Simulation summary

stannite Cu$_{2}$ZnSnSe$_{4}$, under biaxial strain of +0.75% in the (100) plane
functional: PBEsol
total energy per atom referenced to zero strain: 0.509 meV atom⁻¹
avg. in-plane stress (+ = tension): 0.510 GPa

La2TiNiO6 in Fm-3m
functional: LAK
computed band gap: 2.12 eV

CdHgSeTe in R3m, P = 3 GPa
functional: PBE
(V − V$_{0}$)/V$_{0}$: -6.426 %

LaNi$_{2}$Ge$_{2}$ in I4/mmm
functional: PBE
D(E) averaged from about 0.2 eV below to about 0.2 eV above E$_{F}$: 0.780 states/eV per atom

ZrPtSe4 in C2/m
functional: PBE+D3(BJ)
volume per atom: 22.6 Å3/atom

InAlPAs in Pmm2, under biaxial strain of +1.2% in the (001) plane
functional: PBE
longest center-to-vertex distance in the P coordination polyhedron: 2.588 Å
out-of-plane strain ε$_{⊥}$ for the (001) orientation: -1.241 %

HfRhSi in P$\bar{6}$2m
functional: PBE
E$_{f}$: -1.02 eV/atom

B$_{4}$N$_{3}$P in Cm, under biaxial strain of -0.75% in the (001) plane
functional: HSE06@PBE
computed band gap: 1.99 eV

rock-salt AgCl, relaxed from the rocksalt structure
functional: PBE
static dielectric constant κ: 15.2
expt.: static permittivity = 12.3 (at 2 MHz)

ordered CdS$_{0.5}$Te$_{0.5}$ in P3m1
functional: PET-OMat-S (machine-learned potential)
minimum optical phonon frequency ω$_{min}$ at the Γ point (imaginary modes negative): 34.10 1/cm

LuNaSSe in I4$_{1}$md, uniaxial strain ∥ [110]: +1%
functional: PBE+D3
volume per atom: 22.4 Å3/atom

Ag$_{2}$CoSn in Pm
functional: PBE
D(E) averaged from about 0.2 eV below to about 0.2 eV above E$_{F}$: 0.796 states/eV per atom
spin polarisation near the Fermi level: -58.70 %
highest spin magnetic moment among all atomic sites: 1.479 Bohr magnetons

h-BN
functional: rev-vdW-DF2
volume per atom: 9.0 Å3/atom
expt.: volume = 9.04 Å³/atom (diffraction)

La$_{2}$GaInO$_{6}$ in R$\bar{3}$
functional: TPSS
remark: doubtful
m$_{h}$* (harmonic average over directions): 1.380 mₑ

SrCaNi$_{4}$As$_{4}$ in C2/m, +3% strain along [100], no Poisson relaxation
functional: PBE
D(E) averaged from about 0.2 eV below to about 0.2 eV above E$_{F}$: 0.558 states/eV per atom

Ta$_{2}$CP in P6$_{3}$/mmc
functional: PBEsol
volume per atom: 13.2 Å3/atom

PtPdGeSi in Pmn2$_{1}$, uniaxial strain ∥ [001]: +2%
functional: PBE
longest center-to-vertex distance in the Si coordination polyhedron: 2.627 Å
avg. transverse strain ε$_{T}$: -0.692 %

In$_{4}$Ga$_{3}$BN$_{8}$ in Pm
functional: PBE
density: 6.307 g/cm^3
average nearest-neighbor distance: 1.918 Å
lattice constant a: 5.797 Å
b-axis lattice constant: 3.337 Å
c-axis length: 10.77 Å
lattice angle β of the conventional cell: 91.10 deg

InGa3As4 in Cm
functional: MACE-MPA-0 (machine-learned potential)
K$_{0}$: 56 GPa

wurtzite GaP in P6$_{3}$mc, uniaxial strain ∥ [11$\bar{2}$0]: +1%
functional: PBE
volume per atom: 21.1 Å3/atom
expt.: unstrained GaP (F-43m): volume = 20.24 Å³/atom (diffraction)

YFe3Ga4O12 in C2
functional: PBE+U
magnetization M: 0.25 μB per atom

LiAg in R$\bar{3}$m, cell parameters taken from LiCu
functional: vdW-DF-cx
D(E) averaged from about 0.2 eV below to about 0.2 eV above E$_{F}$: 0.287 states/eV per atom
Fermi-surface average of v$_{F}$: 10.70 10⁵ m/s

CdI2-type SiS$_{2}$
functional: optB88-vdW
ΔE (vs. Ibam phase): 99.92 meV atom⁻¹

Sr2TiZrO6 in P4/mmm
functional: PBEsol
computed band gap: 2.39 eV